Calculated properties

tetragonal BaLaTiS4 (P4/nmm, #129) by HSE -> E_form -2.1 eV/atom
monoclinic Ba2AgAu6 (C2, #5) by r²SCAN -> E_form -0.6 eV/atom
rhombohedral Co3Ni4H3 (R-3m, #166) by r²SCAN -> E_form 0.1 eV/atom
trigonal calcium fluoride (P-31m, #162) by r2SCAN+U -> E_form -4.1 eV/atom [lab value: CaF2 (fluorite, Fm-3m): formation enthalpy -1228 kJ/mol (298.15 K)]
monoclinic ferrous oxide (C2/c, #15) by r2SCAN+U -> E_form -1.4 eV/atom [lab value: FeO (wüstite, Fm-3m): formation enthalpy -1.41 eV/atom (298.15 K, actual composition about Fe0.95O)]
orthorhombic FeWCl6 (Pmma, #51) by r2SCAN+U+rVV10 -> E_form -1.0 eV/atom
triclinic Ba3V4Ag3 (P-1, #2) by r²SCAN -> E_form -0.1 eV/atom
orthorhombic Y2AgNiO5 (Immm, #71) by r2SCAN+U -> E_form -2.4 eV/atom
triclinic FePtInO5 (P-1, #2) by r2SCAN+U -> E_form -1.3 eV/atom
Bi2WO6 (Pca21) by r2SCANh -> E_form -1.8 eV/atom [lab value: formation enthalpy -1441 kJ/mol (oxide-melt solution calorimetry)]
monoclinic Mn2Sc2Se5 (P2/c, #13) by r2SCAN+rVV10 -> E_form -1.5 eV/atom
orthorhombic ScIn4N5 (Pnnm, #58) by r²SCAN -> E_form -0.4 eV/atom
monoclinic Hg4SiO4 (Cc, #9) by r2SCAN+rVV10 -> E_form -1.2 eV/atom
monoclinic LiAg2VO4 (Pc, #7) by r²SCAN -> E_form -1.7 eV/atom
triclinic TiGeMoS4 (P-1, #2) by r2SCAN+rVV10 -> E_form -0.9 eV/atom
orthorhombic LiNb2O4 (Pnnm, #58) by r²SCAN -> E_form -2.6 eV/atom
orthorhombic K3Li2Ti2F11 (Pmma, #51) by r2SCAN+U -> E_form -3.4 eV/atom
monoclinic Cu5O4F (P21/m, #11) by r²SCAN -> E_form -0.9 eV/atom
rhombohedral Sr7LaGe2V6O24 (R-3m, #166) by r²SCAN -> E_form -2.9 eV/atom
MgZrTe3 (C2/m) by r2SCAN+rVV10 -> E_form -0.9 eV/atom
Li3WO5H (P-1) by r²SCAN -> E_form -2.1 eV/atom
monoclinic Mn3ZnN (P21/m, #11) by r²SCAN -> E_form -0.3 eV/atom
triclinic CrSn3P4 (P-1, #2) by r2SCAN+rVV10 -> E_form -0.2 eV/atom
triclinic BaNiInO4 (P-1, #2) by r2SCAN+U -> E_form -1.9 eV/atom
hexagonal arsenic pentafluoride (P63/mmc, #194) by r²SCAN -> E_form -2.2 eV/atom
Sn2SbO6 (P3) by r2SCAN+rVV10 -> E_form -1.7 eV/atom
orthorhombic La2HfO4 (Cmce, #64) by r²SCAN -> E_form -3.4 eV/atom
tetragonal Th5CdAs4 (I4/m, #87) by r2SCAN+rVV10 -> E_form -1.2 eV/atom
Zr4Sb2O13 (P1) by r²SCAN -> E_form -2.9 eV/atom
Ta7C (P-1) by r²SCAN -> E_form -0.2 eV/atom
monoclinic FeMoSi2N4F2 (Cm, #8) by r2SCAN+rVV10 -> E_form -1.5 eV/atom
SiN2O7 (Pc) by r2SCAN+rVV10 -> E_form -1.0 eV/atom